TiCrGeC (P63mc) by DFT-r2SCAN -> D_calc 6.06 g cm⁻³, ΔE vs. competing phases 29 meV/atom, cohesive energy (E_coh) 5.38 eV atom⁻¹, N(EF) 0.34 per eV per atom
cubic Hg3AsO4Br (P2_13, no. 198) by DFT-r2SCAN -> formation energy -0.82 eV atom⁻¹
trigonal Mn3Li7N6 (P-31m, no. 162) by DFT-r2SCAN (remark: the magnetic order is undecided) -> net magnetic moment μ 0.00 μ_B/atom
KNa5O3 (C2/m) by DFT-PBE -> D_calc 2.26 g cm⁻³, ΔE vs. competing phases 26 meV/atom, cohesive energy (E_coh) 2.88 eV atom⁻¹
monoclinic Ba3Li4Si2N6 (C2/m, no. 12) by DFT-r2SCAN -> V/N 13.4 A^3/atom
cubic GaTcTi2 (Fm-3m, no. 225) by DFT-r2SCAN -> V/N 15.1 A^3/atom
orthorhombic Th2CoN3 (Immm, no. 71) by DFT-r2SCAN -> largest atomic magnetic moment 0.39 Bohr magnetons, magnetization 0.00 T, abs(P(EF)) 0.0 %, ferromagnetic stabilization energy relative to the lowest competing magnetic order -7 meV per magnetic atom
monoclinic BiSrO2Cl (P2_1/m, no. 11) by r²SCAN+rVV10 -> computed direct band gap 4.32 eV; vs experiment: BiSrO2Cl (Cmcm): band gap = 3.5 eV (powder)
tetragonal PbSe (I4/m, no. 87) by DFT-PBE -> formation energy -0.48 eV atom⁻¹; vs experiment: PbSe (Fm-3m): formation enthalpy = -102.9 kJ/mol (298 K)
β-Mg3As2 (P-3m1) by r²SCAN+rVV10 -> V/N 21.0 A^3/atom; vs experiment: Mg3As2 (Pn-3m): volume = 22.70 Å³/atom (diffraction)
orthorhombic La2LiNTe2 (Ibam, no. 72) by DFT-PBE -> net magnetic moment μ 0.00 μ_B/atom
rhombohedral WSnBa2O6 (R3, no. 146) by DFT-r2SCAN -> V/N 16.9 A^3/atom